Simulation summary

C18H16N2O4 (space group P-1, triclinic), at 3 GPa / rVV10 / volume per atom 8.2 Å3/atom; vs expt.: C18H16N2O4 (P-1) at ambient pressure: volume = 9.92 Å³/atom (293 K, diffraction)